Q: What does r2SCAN give for tetragonal TiCaO3 in I4/mcm, no. 140?
A: The energy relative to the Cmcm structure is 5.78 meV/atom.

Task: estimate the PBEsol+D3(BJ) result for InPS4 in I-4, no. 82 (at p = 1 GPa).
Answer: hole mass (harmonic mean over directions) 0.811 m_e

Task: estimate the PBEsol result for tetragonal perovskite TiPbO3 (under uniaxial strain of +4.5% in the [110] direction, other dimensions fixed).
Answer: mean distance to the nearest neighbour 2.010 Å and longest distance from Ti to its first shell of neighbours 2.011 Å

Q: What does r2SCAN give for NiI3O9 in P3, no. 143?
A: The largest spin moment on one atom is 1.780 μB.

Q: What does PBEsol give for MgZnO2 in P3m1 (at 16 GPa)?
A: The volume is 10.2 Å³ per atom.

Q: What does PBE+U give for a two-dimensional structure of CrFeO4 (in-plane uniaxial ε = +3%, ⊥ shortest lattice translation, other dimensions kept constant) (remark: doubtful)?
A: The work function is 7.55 eV.

Q: What does PBE give for V3ZrN4 in Cmmm, no. 65 (remark: not the ground state; doubtful)?
A: The net magnetic moment is 0.16 μB per atom.

Task: estimate the WC result for Cu2CoTi in Pmmm, no. 47 (uniaxial strain ε = +1.5% along [100]).
Answer: net magnetic moment 0.08 μB per atom

Task: estimate the r2SCAN result for ZrHfCd2O6 in P4/mmm, no. 123.
Answer: formation energy -2.41 eV per atom

Task: estimate the PBE result for InAs in Immm, no. 71.
Answer: volume 23.8 Å³ per atom
As measured, InAs (F-43m) has a volume of 27.79 Å³/atom (diffraction).

Q: What does LDA give for GaScSb2 in P3m1, no. 156?
A: The formation energy is -0.19 eV per atom.

Q: What does TPSS give for SiC3 in P-4m2 (+1.5% biaxial strain in the (001) plane)?
A: The volume is 8.3 Å³ per atom.

Q: What does rev-vdW-DF2 give for Ge3Bi2Te6 in R3m, no. 160?
A: The volume is 30.7 Å³ per atom.
In the lab, Ge3Bi2Te6 (R3m) shows a volume of 28.37 Å³/atom (diffraction).

Q: What does SevenNet-0 (machine-learned potential) give for SnAl in Pm-3m, no. 221?
A: The volume is 22.8 Å³ per atom.

Q: What does r2SCAN+D4 give for a two-dimensional structure of AlN?
A: The lowest optical phonon at the zone centre (negative if imaginary) is 440.6 cm⁻¹.

Task: estimate the r2SCAN result for PbGeO2 in P4/nmm, no. 129.
Answer: hole mass (harmonic mean over directions) 1.669 m_e